{"compound": "Al5PSb4", "space_group": "I-4", "system": "at 3 GPa", "method": "optB88-vdW", "calculated lowest direct band-gap energy E_dir [eV]": 1.608}
{"compound": "NaInBiH", "space_group": "P63mc, No. 186", "method": "hybrid DFT (HSE06)", "calculated lowest direct band-gap energy E_dir [eV]": 0.528}
{"compound": "Mg3S2Te", "space_group": "P-3m1", "system": "-2% uniaxial strain along [11-20]", "method": "hybrid DFT (HSE06)", "calculated lowest direct band-gap energy E_dir [eV]": 1.599, "strain energy Es [meV/atom]": 2.934, "uniaxial tensile stress (negative in compression) [GPa]": -2.361}
{"compound": "Cu2GeSe3", "space_group": "Cc, No. 9", "system": "-0.5% uniaxial strain along [100]", "method": "hybrid DFT (HSE06)", "calculated lowest direct band-gap energy E_dir [eV]": 0.448, "lab value": "unstrained Cu2GeSe3 (Cc): band gap 0.81 eV (300 K, optical absorption edge)"}